Computed values

beta-Si<sub>3</sub>N<sub>4</sub> (P6<sub>3</sub>/m), +2% uniaxial strain along [0001] / GFN1-xTB (tight binding) / atomic volume: 11.4 Å³/atom; vs expt.: unstrained Si3N4 (P63/m): volume = 10.42 Å³/atom (diffraction)
LiBiO2 (R-3m) / PBE / calculated density: 7.457 g/cm³ / mean NN distance: 2.389 angstrom / unit-cell parameter a: 3.470 angstrom / lattice parameter c: 15.88 angstrom / ⟨d⟩ from the Bi site to its 6 NNs: 2.426 angstrom
HfTiO<sub>4</sub> (I4<sub>1</sub>/a) / PBEsol / computed band gap: 3.26 eV; vs expt.: HfTiO4 (orthorhombic, Pbcn): optical gap = 3.42 eV (film, as deposited, indirect allowed transition, XPS Hf:Ti 0.48:0.52, optical absorption)
NiCu<sub>2</sub>Hg (P4/mmm) / LDA / C<sub>13</sub>: 147.0 GPa / C<sub>33</sub>: 230.5 GPa / C<sub>44</sub>: 82.65 GPa / Poisson's ratio (Voigt–Reuss–Hill average): 0.340 / longitudinal wave velocity of the polycrystalline aggregate: 4.554 km/s / shear sound speed (polycrystalline): 2.243 km/s
ScCu<sub>2</sub>InO<sub>4</sub> (C2/m), +2% biaxial strain in the (010) plane / PBE0 / computed band gap: 3.10 eV
Ba<sub>2</sub>ScFeO<sub>5</sub> (Imma) / r2SCAN / largest on-site spin moment: 3.820 μ_B
Zr<sub>4</sub>AlCd (P-6m2) / PBE / average DOS within approximately ±0.2 eV of the Fermi level: 0.854 states/eV per atom
TaBGe<sub>2</sub> (P3m1) / r2SCAN / lowest q = 0 optical phonon frequency ν<sub>opt</sub> (minus sign if imaginary): 116.0 cm^-1
L12 AuCu<sub>3</sub> (Pm-3m), +1.6% biaxial strain in the (001) plane, other dimensions held / BLYP (remark: doubtful) / mean Fermi speed: 8.995 10⁵ m/s
Bi<sub>3</sub>SbTe<sub>6</sub>, 2D sheet, -1.5% biaxial strain in its plane / PBEsol / mean NN distance: 3.025 angstrom / z<sub>max</sub> − z<sub>min</sub> of the atomic positions: 7.604 angstrom / minimum distance from Bi to its nearest neighbors: 3.008 angstrom / distance from Bi to its farthest first-shell neighbor: 3.230 angstrom
Zr<sub>2</sub>V<sub>3</sub>N<sub>5</sub> (R-3m) / LDA (remark: doubtful) / largest on-site spin moment: 0.000 μ_B
α-GeTe, +1.6% biaxial strain in the (11-20) plane, other dimensions held / PET-OMat-S (machine-learned potential) / lowest q = 0 optical phonon frequency ν<sub>opt</sub> (minus sign if imaginary): 98.36 cm^-1
WMo<sub>3</sub>S<sub>8</sub> (P-6m2), +0.5% biaxial strain in the (0001) plane / PBE0@PBE / computed lowest direct bandgap: 2.876 eV
BeGeCTe (I2<sub>1</sub>2<sub>1</sub>2<sub>1</sub>), -1.6% uniaxial strain along [100] / PET-OMAD-S (machine-learned potential) / strain energy E<sub>s</sub>: 1.163 meV per atom / σ<sub>uniaxial</sub> (tensile > 0): -1.358 GPa
HgCdTe<sub>2</sub> (R3m) / LDA (VWN) / computed band gap: 0.00 eV
Ti2CuAl (Pmmm) / PBE / atomic volume: 15.3 Å³/atom
L12 MnPt<sub>3</sub>, at 6 GPa / SevenNet-l3i5 (machine-learned potential) / atomic volume: 14.8 Å³/atom; vs expt.: MnPt3 (Pm-3m) at ambient pressure: volume = 14.80 Å³/atom (diffraction)
Si<sub>8</sub>C<sub>7</sub>Ge (Pm), -1% biaxial strain in the (001) plane / PBE / average DOS within approximately ±0.4 eV of the Fermi level: 0.094 states/eV per atom / strain energy E<sub>s</sub>: 3.684 meV per atom / mean in-plane normal stress in the tension-positive convention: -4.560 GPa
Hf<sub>2</sub>Ru<sub>2</sub>VN<sub>5</sub> (I4/mmm) / PET-OMat-S (machine-learned potential) / atomic volume: 10.5 Å³/atom
AuCd3 (Pm-3m) / PET-OMat-S (machine-learned potential) / bulk modulus: 60 GPa
W<sub>2</sub>Mo<sub>2</sub>SeTe<sub>7</sub> (P3m1), +2% biaxial strain in the (0001) plane / rev-vdW-DF2 / computed lowest direct bandgap: 0.480 eV
GaSc<sub>2</sub>In<sub>2</sub>N<sub>5</sub> (R3m) / PET-OMAD-S+D3(BJ) (machine-learned potential) / bulk modulus: 203 GPa
AgAlMo2O8 (P2/c) / r²SCAN+rVV10 (remark: doubtful: it includes the strain energy of another functional's geometry) / enthalpy of formation: -2.21 eV/atom
WMoTe<sub>4</sub> (Pm) / PBE+D3(BJ) / unit-cell parameter a: 6.298 angstrom / b-axis length: 3.482 angstrom / lattice parameter c: 13.40 angstrom / calculated density: 8.933 g/cm³ / mean NN distance: 2.737 angstrom / angle between the a and c axes of the conventional cell: 90.34 °